Ba12Lu5Bi9O42 (C2/m) by r2SCANh → E_form -2.3 eV atom⁻¹
trigonal Al6ON3 (No. 156) by DFT-r2SCAN → E_form -1.5 eV atom⁻¹
AgGeF3 (Cmc21) by DFT-r2SCAN → E_form -1.9 eV atom⁻¹
trigonal HfZr3Re6Zn2 (No. 156) by DFT-r2SCAN → E_form -0.4 eV atom⁻¹
orthorhombic LuGa3O6 (No. 33) by DFT-r2SCAN → E_form -2.5 eV atom⁻¹
monoclinic YNbF6 (No. 11) by r2SCAN+rVV10 → E_form -3.8 eV atom⁻¹
monoclinic WNiRu (No. 11) by DFT-r2SCAN → E_form 0.0 eV atom⁻¹
InI2 (Pnna) by HSEsol → E_form -0.6 eV atom⁻¹
trigonal ZnGaN2 (No. 164) by DFT-r2SCAN → E_form -0.2 eV atom⁻¹
B2 PdCu (No. 221) by OFR2 → E_form -0.1 eV atom⁻¹ [lab value: formation enthalpy = -25.3 kJ/mol, or -0.131 eV/atom]
triclinic ZrWMoO7 (No. 1) by r2SCAN+rVV10 → E_form -2.6 eV atom⁻¹
monoclinic EuHfF7 (No. 4) by DFT-r2SCAN → E_form -4.0 eV atom⁻¹